{"compound": "InLiP", "space_group": "P3̄m1", "method": "GGA-PBEsol", "mean atomic volume [A^3/atom]": 20.6}
{"compound": "AgCuTa", "space_group": "P4/nmm", "method": "r2SCAN-L", "mean atomic volume [A^3/atom]": 16.0}
{"compound": "CuSrSi", "space_group": "P6₃/mmc", "method": "HSE", "mean atomic volume [A^3/atom]": 23.0}
{"compound": "W₅AlTa₄", "space_group": "P4/mmm", "method": "SevenNet-0 (machine-learned potential)", "mean atomic volume [A^3/atom]": 16.8}
{"compound": "ordered Hg₀.₂Zn₀.₈Te", "space_group": "I4̄", "method": "r²SCAN", "mean atomic volume [A^3/atom]": 29.8}
{"compound": "ZnCd₂CaSe₄", "space_group": "R3m", "system": "under 1 GPa", "method": "HSE", "mean atomic volume [A^3/atom]": 28.4}
{"compound": "CaRuZn", "space_group": "Imma", "method": "r²SCAN", "mean atomic volume [A^3/atom]": 18.0}
{"compound": "ZnTiSb", "space_group": "P4/nmm", "method": "r2SCAN+SOC", "mean atomic volume [A^3/atom]": 19.3}
{"compound": "GaInS₃", "space_group": "P2₁/m", "method": "HSE06+D3(BJ)", "mean atomic volume [A^3/atom]": 22.2}
{"compound": "NiMoHfSi₂", "space_group": "I4̄m2", "method": "PET-OMat-S (machine-learned potential)", "mean atomic volume [A^3/atom]": 15.1}
{"compound": "ZnLaSi", "space_group": "P6₃/mmc", "method": "PBEsol+U", "mean atomic volume [A^3/atom]": 21.7}
{"compound": "SnZr₂S₅Se", "space_group": "P3m1", "method": "SevenNet-0+D3(BJ) (machine-learned potential)", "mean atomic volume [A^3/atom]": 22.0}
{"compound": "Cr₂TaN", "space_group": "Cmmm", "method": "MACE-MPA-0 (machine-learned potential)", "mean atomic volume [A^3/atom]": 11.6}
{"compound": "GaCuPdIr", "space_group": "F4̄3m", "system": "(001) biaxial strain, ε = +1%", "method": "SOGGA", "mean atomic volume [A^3/atom]": 13.3}
{"compound": "Bi₂CdSr₂", "space_group": "Cmc2₁", "method": "SOGGA11", "mean atomic volume [A^3/atom]": 38.2}
{"compound": "MgNb₂O₆ (magnesium metaniobate)", "space_group": "C2/m", "method": "HSE", "mean atomic volume [A^3/atom]": 12.4, "measured": "MgNb2O6 (Pbcn): volume = 11.31 Å³/atom (diffraction)"}
{"compound": "SnAu₂Cu₃", "space_group": "C2/m", "method": "r2SCAN-L", "mean atomic volume [A^3/atom]": 16.1}
{"compound": "GaAuPtMg₂", "space_group": "C2/c", "method": "HSE", "mean atomic volume [A^3/atom]": 18.2}
{"compound": "Tl2Au2Se3S", "space_group": "Amm2", "method": "r²SCAN", "mean atomic volume [A^3/atom]": 27.1}
{"compound": "Al₃Cu₂Ti", "space_group": "P4/mmm", "method": "OFR2", "mean atomic volume [A^3/atom]": 13.8}
{"compound": "GaAsS₄", "space_group": "I4̄", "method": "vdW-DF3-opt2", "remark": "doubtful: it relaxed to a cell whose proportions differ from the given one's by over 8%", "mean atomic volume [A^3/atom]": 23.0}
{"compound": "Y₄Se₃O₄", "space_group": "Amm2", "method": "GGA-PBEsol", "mean atomic volume [A^3/atom]": 17.5}
{"compound": "SrCaAl4O8", "space_group": "Pm", "method": "PBE0", "mean atomic volume [A^3/atom]": 10.7}
{"compound": "CuLiSc₂O₄", "space_group": "R3̄m", "system": "1/1 superlattice", "method": "HSE", "mean atomic volume [A^3/atom]": 12.7}